DFT results

Q: What does r2SCAN give for a (100)-oriented surface of NdNi2Ge2 (I4/mmm) (remark: on (100), nearest to Ni)?
A: The adsorption energy ΔE_ads of CH4 dissociated into neighboring fragments, calculated with r2SCAN is -0.59 eV.

Q: What does r2SCAN give for α-molybdenum disilicide?
A: The volume is 13 Å^3/atom.
In the lab, MoSi2 (I4/mmm) shows a volume of 13.42 Å³/atom (diffraction).

Task: estimate the r2SCAN result for TmRhS3 (R-3).
Answer: formation enthalpy -1.4 eV per atom

Task: estimate the r2SCAN result for Hf2CO2 (P-3m1).
Answer: calculated bandgap 1.1 eV

Task: estimate the PBEsol result for the Ag/2-layer MgS/InP(110) stack.
Answer: interfacial work of separation 1.14 J/m2

Q: What does r2SCAN give for VNi5 (C2/m)?
A: The density ρ is 8.87 g/cm3, the energy above the convex hull of competing phases is 53 meV/atom, the cohesion energy is 4.75 eV per atom and the N(EF) is 1.23 per eV per atom.

Task: estimate the r²SCAN+rVV10 result for ordered Mg0.5Zn0.5O (P3121).
Answer: density ρ 5.35 g/cm3, energy above the convex hull of competing phases 36 meV/atom and cohesion energy 4.61 eV per atom

Task: estimate the r²SCAN+rVV10 result for a (11-22)-oriented surface of LiBaAs (P-6m2).
Answer: E_vac − E_VBM 3.5 eV

Task: estimate the VASP (PBEsol) result for MoSe2 with 10^15.8 arsenic dopant atoms per cubic centimetre, synthesized at 1100 °C with the anion share set to 0.4 (remark: in holes, at the solubility limit).
Answer: log₁₀ of the upper limit on doping in cm⁻³ 19.93

Task: estimate the r²SCAN+rVV10 result for RbK3(O2)2 (C2).
Answer: net magnetization 0.0 Bohr magnetons per atom

Q: What does RPBE give for the (100) surface of La2Ni2Zn (C2/c)?
A: The RPBE-calculated nitrogen adsorption energy ΔE_N* is -1.66 eV.

Task: estimate the PBEsol result for Rh6SiAsP (I4mm).
Answer: volume 14 Å^3/atom

Task: estimate the r²SCAN+rVV10 result for the (11-22) surface of Bi2O3 (P-3m1).
Answer: E_surf 0.5 J/m2

Task: estimate the r2SCAN result for the (113) surface of BaNi2As2 (P4/mmm).
Answer: work function φ 3.5 eV

Q: What does r²SCAN+rVV10 give for Ag5Ga5Te6S4 (C222)?
A: The calculated smallest direct gap is 0.81 eV.

Task: estimate the PBEsol result for Mn3InC (Pm-3m).
Answer: density ρ 8.44 g/cm3 and N(EF) 0.77 per eV per atom

Q: What does r2SCAN give for Ni32Ge8Si8C (Pm) (non-spin-polarized)?
A: The formation enthalpy is -0.3 eV per atom.

Task: estimate the r2SCAN result for GaN: GaN with 1 C and 1 O added, and 1 N removed, in charge state +2, structure 222d0b.
Answer: energy relative to the initial configuration -1.48 eV

Task: estimate the LDA against the same mixture result for Sr5La7Cu12O36 (C2) (compare: mixture).
Answer: E(compound) − E(competing-phase mixture) in DFT-LDA 16 meV/atom

Q: What does r2SCAN give for aluminium tantalate (I41md)?
A: The net magnetization is 0.0 Bohr magnetons per atom.

Task: estimate the r2SCAN result for Ca2Pd6BH (Fm-3m).
Answer: density ρ 8.30 g/cm3, cohesion energy 4.37 eV per atom and N(EF) 0.187 per eV per atom

Q: What does r²SCAN+rVV10 give for CaSnSe2 (R-3m)?
A: The volume is 27 Å^3/atom.

Task: estimate the r2SCAN result for Bi(IO3)2Cl (C2).
Answer: hole effective mass in the heaviest direction 1.81 m_e, splitting between the top two valence bands at the VBM 0.56 eV, minimum interband spacing to the next-higher band over near-edge electron states 0.33 eV and minimum energy spacing between the highest and second-highest valence bands near the band edge 0.42 eV

Q: What does BEEF-vdW give for PdRhTe2 (P-3m1)?
A: The calculated bandgap is 0.0 eV.

Q: What does PBE give for Pa3O4N2Br (R-3m)?
A: The volume is 15 Å^3/atom.

Task: estimate the r2SCAN result for Pd3H2 (P-3m1) (face: (0 0 1)).
Answer: A({0001})/A_total from the Wulff construction 33 %

Task: estimate the r2SCAN result for BaPtCd (P4/nmm).
Answer: formation enthalpy -0.7 eV per atom

Task: estimate the r²SCAN+rVV10 result for a (001)-oriented surface of Na2HfPtSb2 (P-4m2).
Answer: E_surf 0.3 J/m2

Q: What does r2SCAN give for a (201)-oriented surface of YRhGe (Pnma)?
A: The E_surf is 1.5 J/m2.

Task: estimate the r2SCAN result for K2SnTeO6 (R3).
Answer: formation enthalpy -1.7 eV per atom

Q: What does r²SCAN+rVV10, for its lowest face give for PdAuTe2 (P4/mmm)?
A: The surface formation energy per unit area is 0.33 J/m2 and the electron work function is 4.79 eV.

Q: What does PBE give for CsAcOs4P4 (P4/mmm)?
A: The volume is 21 Å^3/atom.